Computed values

Compound; Symmetry; Case; experiment; Functional; Remark; net magnetic moment μ [μB/atom]
H₄VZr; R3̄m, No. 166; -; -; DFT (PBE); doubtful; 0.16
Ta2VO6; P42/mnm; spins alternating (001) planes; -; BLYP; -; 0.00
Cl₆Re; R3̄, No. 148; -2% uniaxial strain along [0001]; -; DFT-LDA; -; 0.00
VO2; Imma; spins alternating (001) planes; -; DFT (PBEsol); -; 0.00
Cr2SO4F2; C2/c; -; -; PBE+U; -; 0.00
siderite (CFeO₃); -; spins alternating (0001) planes; -; rVV10; -; 0.00
L10 CoPt; P4/mmm; spins alternating (100) planes; CoPt (P4/mmm): net moment 1.2 μB/atom; DFT (r2SCAN); -; 0.00
PdFe; Pm-3m; -; PdFe (alloy, Fm-3m): saturation moment per atom 1.685 μB (magnetic induction); DFT (PBEsol); not the ground state; 1.70